Computed values

formula, symmetry, system, theory, remark, result, measured
LaAuAl, Cmc2_1, -, r²SCAN, -, ΔE_f -0.81 eV atom⁻¹, -
Ni4Al4SnSi, P3m1, -, PBE, -, ΔE_f -0.49 eV atom⁻¹, -
La2Pt2Sb, P4/mbm, -, the RPA on formation and cohesion (on PBEsol's orbitals), -, E_f (RPA) -1.10 eV atom⁻¹, -
Na3ZrF6, C2/m, -, r²SCAN, -, ΔE_f -3.23 eV atom⁻¹, -
AgCrF7, Imma, -, r2SCAN+U, -, calculated density 3.60 g/cm^3; formation energy ΔE_cp relative to the most competing phases 15 meV/atom, -
TlBSe3, Cc, -, r2SCAN+rVV10, -, compression modulus 27 GPa, -
VRh2Zn, Fm-3m, -, PBE, -, net spin moment 0.18 μ_B/atom, -
SiBr2, P-1, -, r2SCAN+D4, -, V/N 32.4 Å^3/atom, "SiBr2 (C2/c): volume 34.42 Å³/atom (250 K, diffraction)"
MnThF6, Fm-3m, -, r2SCAN+U, -, calculated density 4.04 g/cm^3; formation energy ΔE_cp relative to the most competing phases 90 meV/atom, -
MgTa2S4, Pnnm, -, HSE06, -, theoretical direct band gap 0.85 eV, -
Rb4CO2(C2O4)2, P2/m, -, r²SCAN, -, calculated density 2.87 g/cm^3; cohesive energy of the solid 5.25 eV atom⁻¹, -
Cu2Sb-type MnAlGe, P4/nmm, -, r2SCAN+rVV10, -, ΔE_f -0.21 eV atom⁻¹, -
CuNbBr6, R-3, -, HSE06, -, theoretical VBM–CBM gap 1.40 eV, -
Na2ZrS3, P21/m, -, rev-vdW-DF2, -, calculated density 3.08 g/cm^3; formation energy ΔE_cp relative to the most competing phases 19 meV/atom, -
CsHf3TlBi4, P6/mmm, no spin, r²SCAN, -, theoretical VBM–CBM gap 0.00 eV, -
LiSiON, Pca21, -, r²SCAN, -, ΔE_f -2.04 eV atom⁻¹, -
CdIn2Se4, I-42m, -, HSEsol, -, V/N 28.0 Å^3/atom, -
ScP5, P2_1/m, -, r²SCAN, -, calculated density 2.95 g/cm^3; cohesive energy of the solid 4.03 eV atom⁻¹, -
Fe2HF7, I41md, -, r2SCAN+U, -, ΔE_f -2.39 eV atom⁻¹, -
V2Be2SiB, Cmcm, -, r²SCAN, -, compression modulus 212 GPa, -
rutile FeF2, P4_2/mnm, start: r²SCAN, spin-polarised G₀W₀@r2SCAN (with PBE+U's spin-orbit coupling added), -, "G0W0 quasiparticle band gap including spin-orbit coupling (r2SCAN starting point) 4.07 eV; CBM spin splitting (G0W0+SOC, r²SCAN starting point) 0.00 eV; position of the lowest empty d state relative to the CBM from r²SCAN-based G₀W₀ with spin-orbit coupling 0.79 eV", -
BaHfSe3, P6_3/mmc, -, r2SCAN+rVV10, -, net spin moment 0.00 μ_B/atom, -
Heusler Ni2HfGa, -, -, PBE, -, net spin moment 0.00 μ_B/atom, -
RhOF, Pmmn, -, r2SCAN+D4, -, calculated density 6.65 g/cm^3, -
pyrochroite Mn(OH)2, P-3m1, -, r2SCAN+U+rVV10, -, calculated density 3.38 g/cm^3; formation energy ΔE_cp relative to the most competing phases -24 meV/atom, "density 3258 kg/m³ (trigonal, 286 K)"
AgMg2AlS4, Pmn2_1, -, HSEsol, -, V/N 21.6 Å^3/atom, -
Sc2ZrAs2Se2, P21/m, -, r2SCAN+rVV10, -, calculated density 5.11 g/cm^3; formation energy ΔE_cp relative to the most competing phases 59 meV/atom; cohesive energy of the solid 5.30 eV atom⁻¹; total DOS at the Fermi energy 0.10 per eV per atom, -
KAg3Mn(CN)6, P312, -, r²SCAN, -, ΔE_f 0.13 eV atom⁻¹, -
PrMn2As3O12, P2, -, r²SCAN, 4f levels left out, theoretical VBM–CBM gap 2.16 eV, -
SnIrBr, P2_13, -, vdW-DF3-opt2, -, calculated density 9.95 g/cm^3; formation energy ΔE_cp relative to the most competing phases 322 meV/atom, -
CsHSO3, R3m, -, DD-r2SCANH with spin-orbit coupling, -, theoretical VBM–CBM gap 10.51 eV, -
Sr3W2O9, R-3m, -, r²SCAN, -, calculated density 7.15 g/cm^3; formation energy ΔE_cp relative to the most competing phases 23 meV/atom; cohesive energy of the solid 6.26 eV atom⁻¹, -